* AuSbTeSe in R3m: LAK (remark: doubtful) Fermi velocity averaged over the Fermi surface 9.048 10⁵ m/s
* AgNi in P-6m2: GGA-PBEsol Fermi velocity averaged over the Fermi surface 2.860 10⁵ m/s
* ScLa3 in Imm2: LDA Fermi velocity averaged over the Fermi surface 1.904 10⁵ m/s
* NbZrN2 in P-6m2: GGA-PBEsol (remark: doubtful) Fermi velocity averaged over the Fermi surface 4.315 10⁵ m/s
* Ga3Y in Pm-3m, with the lattice vectors of ScGa3: LAK (remark: doubtful) Fermi velocity averaged over the Fermi surface 7.174 10⁵ m/s
* AuCu3-type Sn3Th: optB86b-vdW (remark: doubtful) Fermi velocity averaged over the Fermi surface 5.363 10⁵ m/s
* ScCuPCl in R3m: LDA Fermi velocity averaged over the Fermi surface 1.989 10⁵ m/s, max. atomic spin moment m_s 0.000 μ_B
* NbP in P63/mmc, started as NiAs type: r²SCAN (remark: doubtful) Fermi velocity averaged over the Fermi surface 3.268 10⁵ m/s
* AgLi3 in I4/mmm: r²SCAN (remark: doubtful) Fermi velocity averaged over the Fermi surface 8.231 10⁵ m/s
* IrMnTi2 in P4/mmm: GGA-PBEsol Fermi velocity averaged over the Fermi surface 3.824 10⁵ m/s
* Pb3La in Pm-3m: LDA (remark: doubtful) Fermi velocity averaged over the Fermi surface 5.332 10⁵ m/s
* AuPd in R-3m, +2.4% uniaxial strain parallel to [1-100]: GGA-PBEsol Fermi velocity averaged over the Fermi surface 4.898 10⁵ m/s, energy difference ΔE with respect to the unstrained lattice 3.105 meV/atom, σ_uniaxial (tensile > 0) 2.703 GPa
* hcp Rh in P63/mmc, -1% uniaxial strain along [0001]: revPBE (remark: doubtful) Fermi velocity averaged over the Fermi surface 3.611 10⁵ m/s
* Ni2NH in P-4m2: GGA-PBEsol Fermi velocity averaged over the Fermi surface 1.794 10⁵ m/s
* Co2OS in P-6m2: r²SCAN Fermi velocity averaged over the Fermi surface 2.214 10⁵ m/s
* AlGaNAs in P3m1, (0001) biaxial strain, ε = -2%: LDA Fermi velocity averaged over the Fermi surface 3.926 10⁵ m/s, energy difference ΔE with respect to the unstrained lattice 8.247 meV/atom, average of the two in-plane principal stresses (tension taken as positive) -4.205 GPa
* BaGe in Cmcm: PBE+SOC (remark: doubtful) Fermi velocity averaged over the Fermi surface 3.096 10⁵ m/s
* AgMo in P2_1/m: r²SCAN (remark: doubtful) Fermi velocity averaged over the Fermi surface 4.942 10⁵ m/s
* AlCuCo2 in Pmmm, with the lattice vectors of Ta2CuAl: revPBE (remark: doubtful) Fermi velocity averaged over the Fermi surface 2.438 10⁵ m/s
* Fe3Al (triiron aluminide) in Fm-3m, at a pressure of 2.5 GPa: r²SCAN Fermi velocity averaged over the Fermi surface 3.026 10⁵ m/s, max. atomic spin moment m_s 2.554 μ_B; vs experimental value: Fe3Al (ordered bcc, Fm-3m) at ambient pressure: ordered moment = 2.14 μB (for Fe, Fe site with eight Fe neighbours)
* MoSiC2 in P3m1: r²SCAN Fermi velocity averaged over the Fermi surface 3.829 10⁵ m/s
* ZrBr in R-3m, +0.8% biaxial strain in the (0001) plane: PBE+D3(BJ) Fermi velocity averaged over the Fermi surface 1.792 10⁵ m/s, energy difference ΔE with respect to the unstrained lattice 1.230 meV/atom, average of the two in-plane principal stresses (tension taken as positive) 1.099 GPa
* NbNaO2 in R-3m: optB88-vdW (remark: doubtful) Fermi velocity averaged over the Fermi surface 3.681 10⁵ m/s
* GaAg in Pm-3m: WC (remark: doubtful) Fermi velocity averaged over the Fermi surface 11.52 10⁵ m/s
* TaGe in P63/mmc: GGA-PBEsol Fermi velocity averaged over the Fermi surface 5.095 10⁵ m/s
* CoAgAl in I4mm, -0.8% uniaxial strain along [001]: GGA-PBE Fermi velocity averaged over the Fermi surface 4.356 10⁵ m/s, energy difference ΔE with respect to the unstrained lattice 0.197 meV/atom, σ_uniaxial (tensile > 0) -0.578 GPa
* L10 CuNi: LDA Fermi velocity averaged over the Fermi surface 2.998 10⁵ m/s
* δ-niobium(III) nitride: GGA-PBE (remark: doubtful) Fermi velocity averaged over the Fermi surface 8.230 10⁵ m/s
* full-Heusler AlFeCo2: GGA-PBE Fermi velocity averaged over the Fermi surface 6.424 10⁵ m/s, max. atomic spin moment m_s 2.741 μ_B, direction-averaged ω_p 5.268 eV, directionally averaged resistivity–mean free path product 13.23 10⁻¹⁶ Ω m²; vs experimental value: CoFe0.5Al0.5 (Pm-3m): ordered moment = 2.68 μB (film, 10 nm, for Fe, 300 K, XMCD sum rules)
* EuSe (europium monoselenide) in Fm-3m: GGA-PBEsol Fermi velocity averaged over the Fermi surface 1.562 10⁵ m/s, max. atomic spin moment m_s 6.567 μ_B; vs experimental value: ordered moment = 6.96 μB (NaCl type, for Eu, extrapolated to 0 K)
* TiS2 (titanium disulphide) in P-3m1, +0.75% uniaxial strain parallel to [11-20]: WC Fermi velocity averaged over the Fermi surface 3.422 10⁵ m/s
* InBNSb in P3m1: GGA-PBEsol (remark: doubtful) Fermi velocity averaged over the Fermi surface 4.076 10⁵ m/s